We ran r²SCAN on NiSO3F [P21/c] and found that its largest local spin magnetic moment μ_spin is 1.700 μ_B.
We ran GGA-PBEsol on HfSi4C3Ge2 [I-4m2] (-3% uniaxial strain along [001]) and found that its mean ε_trans is 1.270 %.
When Co3Cu7Sb3 [P63] is calculated with GGA-PBE, the unit-cell parameter a is 7.244 Å and the c-axis length is 7.932 Å.
We ran PET-MAD-S 1.6+D3(BJ) (machine-learned potential) on LiBiF4 [R-3m] (remark: without LO-TO splitting) and found that its highest phonon wavenumber at q = 0 (without LO–TO splitting) is 465 cm⁻¹.
We ran MACE-MPA-0 (machine-learned potential) on Bi2RuFeO6 [R3] (+1.6% uniaxial strain along [0001]) and found that its energy difference ΔE with respect to the unstrained lattice is 0.907 meV per atom and its uniaxial normal stress (compression negative) is 1.381 GPa.
When ZrSiO4 [C2] is calculated with GGA-PBEsol, the electron band mass is 0.67 m0.
We ran r²SCAN on KTaO3 [Amm2] and found that its volume per atom is 13 Å³/atom. As measured, KTaO3 (Pm-3m) has a volume of 12.69 Å³/atom (298 K, diffraction).
When Ag3Cu3Sn2 [Pmm2] is calculated with PET-OMat-S (machine-learned potential), the formation energy from the elements is 0.0 eV/atom.
When ordered HgSe0.75Te0.25 [Cm] is calculated with LDA, the calculated density is 8.215 g cm⁻³, the mean distance to the closest neighbouring atom is 2.650 Å, the b-axis lattice constant is 4.371 Å, the c-axis length is 7.549 Å, the conventional-cell β is 117.8 degrees and the ⟨d⟩ from the Hg site to its 4 NNs is 2.678 Å.
We ran WC on YScAlN3 [P3m1] (remark: doubtful: the gap is so narrow that the bands may be inverted) and found that its electron band mass is 0.26 m0.
We ran vdW-DF-C09 on W3Mn [R-3m] (on the lattice of W3Re) and found that its magnetization M is 0.4 μB per atom.
When LaYS3 [P3m1] (+3.6% uniaxial strain along [0001]) is calculated with HSE06, the calculated smallest direct gap is 3.205 eV. Experimentally, unstrained LaYS3 (P21/m) has a band gap of 2.0 eV (at an unstated temperature).
When Cu2CoSnSe4 [Fmm2] (at 1.5 GPa) is calculated with GGA-PBEsol, the largest Sn–ligand distance in the first coordination shell is 2.620 Å and the dilatation ΔV/V is -2.068 %.
We ran GGA-PBE on ordered Rb0.5Li0.5SrCl3 [P4/mmm] (at 3 GPa) (remark: doubtful) and found that its reciprocal of the direction-averaged inverse hole effective mass is 2.304 m0.
We ran PBE+D3(BJ) on 1T-HfSe2 (-4.5% biaxial strain in the (0001) plane) (remark: without LO-TO splitting) and found that its highest phonon wavenumber at q = 0 (without LO–TO splitting) is 237 cm⁻¹.
We ran GGA-PBE on CoAg2Al2 [R-3m] (spins alternating (11-20) planes) and found that its electronic DOS in a window of about ±0.4 eV centered on the Fermi energy is 0.562 states/eV per atom, its largest local spin magnetic moment μ_spin is 0.272 μ_B and its energy difference ΔE relative to the calculation started from ferromagnetic (FM) order is 14.24 meV per Co atom.